Crystal; Symmetry; System; measured; Theory; Remark; Result
Al₄N₃F₃; C2; -1% biaxial strain in the (001) plane; -; PBEsol; -; mean electron mass 0.35 m_e
TlI; Fm-3m; +0.5% biaxial strain in the (001) plane; unstrained TlI (Pm-3m): volume = 36.99 Å³/atom (diffraction); PET-OMat-S (machine-learned potential); -; volume 45.5 Å³/atom
Sc₂GaN₃; P3̄m1; +0.5% biaxial strain in the (0001) plane; -; PBEsol; -; strain normal to the (0001) plane -0.243 %
VSe2; P-3m1; -; -; PBE+D3(BJ); not the ground state; net moment 0.16 μB/atom
In₂GaS₃; Immm; +1.5% biaxial strain in the (001) plane; -; PBE; -; volume 22.3 Å³/atom
ordered MoS₀.₅Se₁.₅; P6̄m2; -1% biaxial strain in the (0001) plane; -; MACE-MPA-0+D3(BJ) (machine-learned potential); -; volume 19.3 Å³/atom
ZrTaSi₂; Pmmm; -; -; r²SCAN; doubtful: it includes the strain energy of another functional's geometry; energy of formation -0.34 eV/atom
GdYO3; P3m1; -; -; PBE; -; "density 6.922 g/cm³; mean distance to the nearest neighbour 2.302 Å; lattice constant a 3.707 Å; lattice constant c 5.931 Å; mean distance from the Gd site to its 7 nearest neighbours 2.415 Å"
In2SeS; P-6m2; -; -; HSE06@PBE; -; computed smallest direct gap 1.092 eV
TiTa₆; R3̄; +1.5% biaxial strain in the (0001) plane; -; PET-OMat-S (machine-learned potential); -; volume 18.3 Å³/atom
In2GaP3; P3m1; -; -; PBE; -; "elastic constant C33 129.4 GPa; elastic constant C44 31.45 GPa; Poisson's ratio (Hill average) 0.265; Vickers hardness (empirical estimate) 5.337 GPa; longitudinal speed of sound in a polycrystal 4.999 km/s; transverse speed of sound in a polycrystal 2.828 km/s"
monoclinic wolframite scandium niobate; -; -; -; PBEsol; -; mean distance from the Sc site to its 8 nearest neighbours 2.374 Å
LuMn4Al8; I4/mmm; at 4 GPa; -; PBEsol; -; density of states within about 0.4 eV of the Fermi level 0.633 states/eV per atom
ordered AlAs₀.₅Sb₀.₅; P3m1; -; -; PBE; -; "density 3.882 g/cm³; mean distance to the nearest neighbour 2.545 Å; lattice constant a 4.219 Å; lattice constant c 6.955 Å; mean distance from the Al site to its 4 nearest neighbours 2.594 Å"
Cd₂ZnSeTe₂; P3m1; +1.6% biaxial strain in the (10-10) plane; -; PBE; doubtful: it includes the strain energy of another functional's geometry; energy relative to the unstrained cell -3.099 meV/atom
WSSe; -; sheet; -; LDA; doubtful; work function 5.07 eV
CuNiP; P6̄2m; -; -; SevenNet-l3i5 (machine-learned potential); doubtful: it relaxed to a cell whose proportions differ from the given one's by over 8%; "elastic constant C11 146.2 GPa; elastic constant C12 240.3 GPa; elastic constant C13 147.9 GPa; elastic constant C33 143.2 GPa; elastic constant C44 22.02 GPa"
MgCdZn₈Se₁₀; P3m1; +3% biaxial strain in the (10-10) plane, other dimensions held; -; PET-OMAD-S (machine-learned potential); -; "energy relative to the unstrained cell 16.63 meV/atom; mean in-plane stress, positive in tension 3.612 GPa"
NiPd; P3̄m1; -; -; PBE; -; "density of states within about 0.2 eV of the Fermi level 1.986 states/eV per atom; mean Fermi velocity 1.970 10⁵ m/s; spin polarisation near the Fermi level -75.72 %; largest spin moment on one atom 0.817 μB"
ordered ZnS₀.₅Se₀.₅; P4̄m2; -2.4% biaxial strain in the (001) plane; -; PBEsol; -; "lattice constant a 3.794 Å; lattice constant c 5.653 Å; density 4.933 g/cm³; mean distance to the nearest neighbour 2.344 Å; shortest distance from Se to its first shell of neighbours 2.411 Å; longest distance from Se to its first shell of neighbours 2.411 Å"
Pb₂NiN₂; I4/mmm; at 12 GPa; -; rev-vdW-DF2; -; computed band gap 0.00 eV
ordered Cd₀.₂₅Zn₀.₇₅Te; P3m1; +1.5% uniaxial strain along [0001]; -; PBE; -; "lattice constant a 4.406 Å; lattice constant c 14.83 Å; density 5.454 g/cm³; mean distance to the nearest neighbour 2.709 Å; shortest distance from Cd to its first shell of neighbours 2.804 Å; longest distance from Cd to its first shell of neighbours 2.861 Å"
KFeCr2O8; C2/m; +2% biaxial strain in the (001) plane, other dimensions held; -; SevenNet-l3i5 (machine-learned potential); -; "energy relative to the unstrained cell 3.666 meV/atom; mean in-plane stress, positive in tension 1.761 GPa"
SrYCoO₄; Cmcm; Amm2 order with 78% unlike pairs; -; PBEsol; -; energy of formation -2.46 eV/atom